{"compound": "barium ruthenium niobium oxide (Ba₂RuNbO₆)", "space_group": "P4/mmm", "method": "DFT-PBEsol", "volume [Å³ per atom]": 13}
{"compound": "LaNi2Zn", "space_group": "P63/mmc", "method": "DFT-PBEsol", "volume [Å³ per atom]": 16}
{"compound": "RuIr2TaO8", "space_group": "Cmm2", "method": "CHGNet 0.3.0 (machine-learned potential)", "volume [Å³ per atom]": 11}
{"compound": "MnCoTi2O6", "space_group": "R3", "method": "DFT-PBEsol", "remark": "not the ground state", "volume [Å³ per atom]": 10}
{"compound": "Ga3In2Sb5", "space_group": "Imm2", "method": "PET-MAD-S 1.6 (machine-learned potential)", "volume [Å³ per atom]": 31}
{"compound": "ordered CdSe₀.₅Te₀.₅", "space_group": "R3m", "method": "DFT-r2SCAN", "volume [Å³ per atom]": 32}
{"compound": "hexagonal WSi₂", "space_group": "P6₂22", "expt.": "WSi2 (I4/mmm): volume 13.48 Å³/atom (diffraction)", "method": "DFT-r2SCAN", "volume [Å³ per atom]": 13}
{"compound": "indium gallium aluminum nitride (InGaAl₂N₄)", "space_group": "P4̄m2", "method": "DFT-r2SCAN", "volume [Å³ per atom]": 12}
{"compound": "intermetallic Li₂Mg", "space_group": "Fd3̄m", "method": "DFT (LDA)", "volume [Å³ per atom]": 19}
{"compound": "tantalum palladium germanide (TaPdGe)", "space_group": "P6̄2m", "method": "DFT-PBE", "volume [Å³ per atom]": 16}
{"compound": "yttrium scandium gallium nitride (YSc₄GaN₆)", "space_group": "P4mm", "method": "DFT-PBEsol", "volume [Å³ per atom]": 12}
{"compound": "Ga₃PSb₂", "space_group": "I4/mmm", "method": "DFT-PBE", "volume [Å³ per atom]": 22}
{"compound": "NbN", "space_group": "P63mc", "expt.": "NbN (Fm-3m): volume 10.50 Å³/atom (diffraction)", "method": "RPBE", "volume [Å³ per atom]": 13}
{"compound": "ScAlN2", "space_group": "P3m1", "system": "at 5 GPa", "method": "PET-MAD-S 1.6+D3(BJ) (machine-learned potential)", "volume [Å³ per atom]": 12}
{"compound": "CoCuSn8", "space_group": "C222", "method": "MACE-MPA-0 (machine-learned potential)", "volume [Å³ per atom]": 23}
{"compound": "ordered Ta₀.₅Nb₀.₅Mo", "space_group": "P2/m", "method": "SevenNet-l3i5 (machine-learned potential)", "volume [Å³ per atom]": 17}